Ni20AlB14 in Fm-3m | r2SCAN | average volume per atom: 8 Å³ per atom
Ba3O8Ti3 in Cmcm, no. 63, nonmagnetic calculation | r2SCAN | average volume per atom: 14 Å³ per atom
BiSiTe3 in P-31m, no. 162 | optB86b-vdW | average volume per atom: 33 Å³ per atom
Al2GeMgN4 in Pc, no. 7 | HSE06 | average volume per atom: 11 Å³ per atom
Sr7YbCu16Si8Se32 in C2 | r2SCAN | average volume per atom: 23 Å³ per atom
Mn4Ni15Pd in P4/mmm, no. 123 | r2SCAN | average volume per atom: 11 Å³ per atom
Bi2PbS4 in Pnma, no. 62 | r2SCAN+rVV10 | average volume per atom: 25 Å³ per atom; vs measured: volume = 25.19 Å³/atom (diffraction)
HSc16 in P3m1, no. 156, nonmagnetic calculation | r2SCAN | average volume per atom: 24 Å³ per atom